Computed values

We ran r2SCAN on Cr substituting for Al in fluorite-type PtAl2 in Fm-3m (1 in 16) and found that its cell length a is 5.910 Å, its average nearest-neighbor distance at the 4-coordinate dopant site is 2.588 Å and its volume change per atom is 0.275 %.
We ran r2SCAN on rhombohedral barium strontium telluride (BaSrTe<sub>2</sub>) in R-3m and found that its cell length a is 4.868 Å, its cell length c is 23.87 Å, its D<sub>calc</sub> is 4.883 g cm⁻³, its mean nearest-neighbor separation is 3.415 Å and its mean interatomic distance between strontium and its 6 nearest neighbouring atoms is 3.386 Å.
We ran r2SCAN on yttrium on the lanthanum site (YLa) in tetragonal CaLa<sub>2</sub>Pd<sub>3</sub> intermetallic in P4/mmm (1 out of 8) and found that its cell length a is 3.594 Å, its cell length c is 10.91 Å, its average nearest-neighbor distance at the 14-coordinate dopant site is 3.276 Å and its volume change per atom is -1.130 %.
When monoclinic CoGa<sub>2</sub> intermetallic in P2<sub>1</sub>/m is calculated with r2SCAN, the cell length a is 3.719 Å, the b lattice parameter is 10.36 Å and the cell length c is 6.551 Å.
We ran PBEsol on epsilon-InAu<sub>3</sub> (remark: doubtful: the k-mesh, or the interpolation on it, may be too coarse) and found that its cell length a is 4.686 Å, its b lattice parameter is 5.890 Å and its cell length c is 5.189 Å. As measured, it has a = 4.746, b = 5.864, c = 5.168 Å (X-ray diffraction, on the paper's own axes).
We ran r2SCAN on silver on the hafnium site (AgHf) (13-fold site) in tetragonal hafnium telluride (Hf<sub>5</sub>Te<sub>4</sub>) in I4/m (1 out of 15) and found that its cell length a is 10.68 Å, its cell length c is 3.873 Å, its average nearest-neighbor distance at the 13-coordinate dopant site is 3.294 Å and its volume change per atom is 1.310 %.
When chromium on the manganese site (CrMn) in θ-MnN (1 out of 16) is calculated with r2SCAN, the cell length a is 2.972 Å, the cell length c is 4.153 Å, the average nearest-neighbor distance at the 6-coordinate dopant site is 2.090 Å and the volume change per atom is -0.283 %.
We ran r2SCAN on tetragonal Ti<sub>4</sub>BTe<sub>2</sub> in I4/m and found that its cell length a is 10.14 Å and its cell length c is 4.782 Å.
When tetragonal Bi<sub>2</sub>LuO<sub>4</sub>At in P4/mmm is calculated with r2SCAN, the cell length a is 3.892 Å and the cell length c is 9.834 Å.
We ran r2SCAN on hafnium on the vanadium site (Hf<sub>V</sub>) in rhombohedral Nb<sub>2</sub>V<sub>3</sub>Al intermetallic in R-3m (1 out of 12) and found that its cell length a is 4.938 Å, its cell length c is 13.25 Å, its average nearest-neighbor distance at the 6-coordinate dopant site is 2.680 Å and its volume change per atom is 2.534 %.
We ran HSE06+D3 on monoclinic hafnium sulfide (HfS<sub>3</sub>) in P2<sub>1</sub>/m and found that its cell length a is 5.079 Å, its b lattice parameter is 3.577 Å, its cell length c is 9.125 Å and its angle between the a and c axes of the conventional cell is 96.75 °. In experiments on it, a = 5.114, b = 3.608, c = 8.974 Å (monoclinic ZrSe3-type, powder XRD, on the paper's own axes).
We ran r2SCAN on cadmium on the aluminum site (CdAl) in beta1-AlCu<sub>3</sub> (12.5% Cd-doped) and found that its cell length a is 5.812 Å, its average nearest-neighbor distance at the 8-coordinate dopant site is 2.595 Å and its volume change per atom is 1.580 %.
When monoclinic rubidium potassium yttrium fluoride (Rb<sub>2</sub>KYF<sub>6</sub>) in P2<sub>1</sub>/c is calculated with HSE06, the cell length a is 6.525 Å, the b lattice parameter is 6.699 Å and the cell length c is 11.31 Å.
When Rb2LiAs in Cmcm is calculated with r2SCAN, the cell length a is 10.61 Å, the b lattice parameter is 8.233 Å and the cell length c is 6.209 Å.
We ran r2SCAN on monoclinic yttrium bismuth oxide (YBiO<sub>4</sub>) in P2/c and found that its cell length a is 5.253 Å, its b lattice parameter is 5.510 Å and its cell length c is 5.468 Å.
We ran HSE06 on tetragonal B<sub>2</sub>CSe in I-42d and found that its cell length a is 4.299 Å, its cell length c is 8.409 Å, its D<sub>calc</sub> is 4.813 g cm⁻³, its mean nearest-neighbor separation is 1.767 Å and its mean interatomic distance between selenium and its 4 nearest neighbouring atoms is 2.080 Å.